Simulation summary

[HSE06 hybrid DFT] trigonal HgBiSb in No. 156: electronic DOS in a window of about ±0.4 eV centered on the Fermi energy = 0.252 states/eV per atom, max. Γ phonon freq. (computed cell) = 136.0 cm-1, ΔH_mix relative to HgSb2 (P-3m1) and HgBi2 (P-3m1) = 1.203 meV/atom
[DFT (PBEsol)] monoclinic ordered Hf0.5Zr0.5O2 in No. 7: formation enthalpy = -3.53 eV/atom
[r2SCAN meta-GGA] In3AlP3Bi in R3m: me* = 0.06 m_0
[PBEsol+SOC] hexagonal Mn3N in No. 182 (remark: not the ground state): magnetic moment = 0.63 μ_B/atom
[r2SCAN meta-GGA] rhombohedral CaSc2TiO6 in No. 148: volumetric mass density = 3.452 g cm⁻³, mean NN distance = 2.033 Å, unit-cell parameter a = 5.292 Å, c = 16.30 Å, Ti-site bond length averaged over the 6 nearest neighbours = 1.981 Å
[r2SCAN meta-GGA] BaSrAg2Sb2 in P-3m1: Voigt–Reuss–Hill shear modulus = 29.68 GPa, modulus of elasticity (Hill average) = 73.13 GPa, stiffness matrix element C11 = 108.5 GPa, stiffness matrix element C12 = 35.55 GPa, stiffness matrix element C13 = 22.36 GPa
[DFT (PBEsol)] rhombohedral Cd8S6SeTe in No. 160, +2% uniaxial strain along [0001] (remark: without LO-TO splitting): ω_max(Γ) = 286 cm-1
[r2SCAN meta-GGA] rhombohedral LiFeSn2O6 in No. 146 (remark: not the ground state): maximum local spin moment = 4.061 μB
[AM05] SnSiAs2 in I-42d: volume = 23.3 Å^3/atom
[DFT (PBEsol)] tetragonal YCoBN in No. 129: electron-phonon resistivity at 300 K = 13.5 uOhm cm
[DFT (PBEsol)] tetragonal Sc2TiGaO in No. 123: magnetic moment = 0.03 μ_B/atom
[r²SCAN+SOC] rhombohedral Zr2InN in No. 166: electronic DOS in a window of about ±0.2 eV centered on the Fermi energy = 0.435 states/eV per atom, avg. Fermi velocity vF = 3.958 10⁵ m/s
[HSE06 hybrid DFT] tetragonal BaMg2Ge2 in No. 139: electronic DOS in a window of about ±0.2 eV centered on the Fermi energy = 0.175 states/eV per atom
[OFR2] triclinic AgSnF6 in No. 2: calculated band gap = 0.00 eV
[DFT-LDA] cubic ordered Mg1.75Zn0.25Sn in No. 215: lowest ω_opt(Γ) (< 0 if imaginary) = 32.25 cm-1
[DFT (PBEsol)] trigonal Cs2LiAlCl6 in No. 164 (remark: without LO-TO splitting): ω_max(Γ) = 422 cm-1
[HSE06 hybrid DFT] orthorhombic Ru5Ga in No. 65: calculated band gap = 0.00 eV
[r2SCAN meta-GGA] rock-salt CrN in Fm-3m: volume = 9.2 Å^3/atom [measured: volume 8.92 Å³/atom (diffraction)]
[r²SCANh] trigonal Ca2CdP2 in No. 156: calculated minimum vertical band gap = 1.683 eV [measured: Ca2CdP2 (Cmc21): optical gap 1.98 eV (at an unstated temperature, by optical measurements)]
[PET-MAD-S 1.6 (machine-learned potential)] monoclinic NaLiCa2SbP in No. 6: Debye characteristic temperature from elastic data = 283.5 K
[HSE06 hybrid DFT] monoclinic ScIn4GaN6 in No. 12: volume = 11.8 Å^3/atom
[HSE06 hybrid DFT] trigonal MoAlGe in No. 153: formation enthalpy = -0.30 eV/atom
[r2SCAN meta-GGA] L10 NiFe in No. 123, -3% uniaxial strain along [100] (remark: without LO-TO splitting): ω_max(Γ) = 308 cm-1
[DFT (PBEsol)] HgBe3STe3 in Amm2: calculated band gap = 0.73 eV